DFT results

formula & space group & system & method & remark & result & measured \\
\hline
Cd$_{7}$S$_{2}$Se$_{3}$Te$_{2}$ & R3m & - & PET-OMAD-S (machine-learned potential) & - & min. optical phonon freq. at Γ (imag. as negative) 16.08 cm-1 & - \\
RbZnAs & P6$_{3}$/mmc & - & LDA & - & elastic tensor component C$_{13}$ 11.86 GPa; elastic tensor component C$_{33}$ 52.58 GPa; elastic tensor component C$_{44}$ 17.06 GPa; isotropic Poisson ratio (VRH) 0.226; longitudinal sound velocity v$_{l}$ (polycrystalline) 3.966 km/s; v$_{t}$ (polycrystal) 2.361 km/s & - \\
alpha-cristobalite GeO2 & P41212 & +1.5% uniaxial strain along [100] & HSE06 & - & cell volume per atom 16 Å³ per atom & unstrained GeO2 (P42/mnm): volume = 9.21 Å³/atom (diffraction) \\
Ta$_{2}$RuRh & Fm$\bar{3}$m & - & PBEsol & doubtful: the cell is unstable against strain in DFT & elastic tensor component C$_{11}$ 118.4 GPa; elastic tensor component C$_{12}$ 332.2 GPa; elastic tensor component C$_{44}$ 69.64 GPa & - \\
LaAgMgIn$_{4}$ & P4/mmm & - & WC & - & cell volume per atom 25 Å³ per atom & - \\
In$_{3}$NAs$_{2}$ & P3m1 & +3% strain applied along the [0001] axis & r²SCAN & - & cell volume per atom 24 Å³ per atom & - \\
Hf$_{3}$AgGa$_{2}$ & P4/mmm & - & optPBE-vdW & - & elastic tensor component C$_{33}$ 170.5 GPa; elastic tensor component C$_{44}$ 71.94 GPa; isotropic Poisson ratio (VRH) 0.314; longitudinal sound velocity v$_{l}$ (polycrystalline) 3.891 km/s; v$_{t}$ (polycrystal) 2.027 km/s; elastic Debye temperature θ$_{D}$ 253.8 K & - \\
cubic BAs & F-43m & +1.6% uniaxial strain along [110] & r²SCAN & - & cell volume per atom 14 Å³ per atom & unstrained BAs (F-43m): volume = 13.63 Å³/atom (diffraction) \\